Simulation summary

crystal	symmetry	system	method	result	measured
ordered SnS0.2Se0.6Te0.2	R3m	-	HSE	theoretical smallest direct gap 0.330 eV; hole mass (harmonic mean over directions) 0.204 m_e	-
cesium potassium gold antimonide (Cs3K2AuSb2)	R-3m	-	GGA-PBEsol	theoretical smallest direct gap 1.416 eV	-
KBaLaWO6	F-43m	-	HSE	theoretical smallest direct gap 3.991 eV	-
InGa2TeSe2	P3m1	+3.6% equibiaxial strain in (0001)	HSE06+D3(BJ)	theoretical smallest direct gap 0.277 eV; energy relative to the unstrained cell 20.38 meV/atom; mean in-plane stress, positive in tension 3.181 GPa	-
yttrium scandium oxide (YScO4)	Cm	+2% equibiaxial strain in (010)	HSE	theoretical smallest direct gap 5.460 eV	-
Cu2CdGeTe4	I-42m	at 2 gigapascals	r²SCAN	theoretical smallest direct gap 0.277 eV	-
Ag3SiF7	Cm	-	HSE	theoretical smallest direct gap 3.178 eV	-
ZrSe2	R-3m	-1.5% biaxial strain in the (0001) plane	BEEF-vdW	theoretical smallest direct gap 1.086 eV	unstrained ZrSe2 (P-3m1): smallest direct gap 1.61 eV
YSi2NbO8	I-4m2	-	r²SCAN	theoretical smallest direct gap 3.163 eV	-
Ga6N5As	P31m	-	GGA-PBEsol	theoretical smallest direct gap 0.980 eV	-
ZnGa2SiN4	Pmm2	-	HSE	theoretical smallest direct gap 2.486 eV	-
LiKMoO4	I-4	on the lattice of LiAgMoO4	GGA-PBEsol	theoretical smallest direct gap 4.551 eV	-
tin tungsten molybdenum sulfide (SnWMoS6)	Cm	-	optB88-vdW	theoretical smallest direct gap 0.360 eV	-
ordered Cs2Si0.5Ge0.5S3	Cm	at 2 gigapascals	DD-r2SCANH	theoretical smallest direct gap 4.945 eV	-
ordered Mg0.25Cd0.5Zn0.25Te	I-4	-	MS-B86bl	theoretical smallest direct gap 1.425 eV	-
Cs3H2F	Immm	at 1.5 gigapascals	r²SCAN	theoretical smallest direct gap 3.154 eV	-
Cs2H2SSe	Pm	-	GGA-PBEsol	theoretical smallest direct gap 2.819 eV	-
LiRhO2	Fd-3m	-	HSE	theoretical smallest direct gap 3.374 eV	-
CdBe3S2Te2	Pm	-	HSE	theoretical smallest direct gap 2.275 eV	-
strontium cadmium hydride (Sr2CdH6)	Fm-3m	fixed Ba2CdH6 cell	HSE	theoretical smallest direct gap 2.015 eV	-
orthorhombic Bi2SiO5	Cmc21	under uniaxial strain of -3% in the [100] direction, other dimensions fixed	DD-r2SCANH	theoretical smallest direct gap 4.658 eV	-
Sr2ZnO2Br2	C2/m	+0.5% biaxial strain in the (100) plane	HSE	theoretical smallest direct gap 5.141 eV	-
barium lutetium oxide (Ba3Lu2O6)	I4/mmm	-	r2SCAN+D3(BJ)-ATM	theoretical smallest direct gap 2.905 eV	-
GaB2N2P	I-4m2	+2.4% biaxial strain in the (001) plane, other dimensions held	HSE06@PBE	theoretical smallest direct gap 1.928 eV	-
CuAlSTe	Cc	+2% equibiaxial strain in (001)	evGW@r2SCAN	theoretical smallest direct gap 2.181 eV	-
potassium tin fluoride (K2SnF6)	P-31m	-	HSE	theoretical smallest direct gap 7.941 eV	-
platinum selenide (PtSe2)	Fd-3m	-	AM05	theoretical smallest direct gap 0.908 eV	-
strontium copper bismuth telluride (SrCuBiTe3)	P21/m	fixed BaCuBiTe3 cell	SCAN0	theoretical smallest direct gap 1.957 eV	-
LaLuCu2O2Se2	P4mm	+2% biaxial strain in the (100) plane, other dimensions held	TASK	theoretical smallest direct gap 2.005 eV	-
rubidium gold fluoride (RbAuF6)	R-3m	-	CAM-B3LYP	theoretical smallest direct gap 8.002 eV; shear modulus (Hill average) 6.94 GPa; Young's modulus (Hill average) 18.20 GPa; elastic constant C11 29.96 GPa; elastic constant C12 13.42 GPa; elastic constant C13 6.99 GPa	-
As2S2Te	R3m	fixed Sb2S2Te cell	rVV10	theoretical smallest direct gap 0.602 eV	-
ordered In0.5Al0.5P0.5As0.5	R3m	+1% equibiaxial strain in (0001)	r²SCAN	theoretical smallest direct gap 1.649 eV	-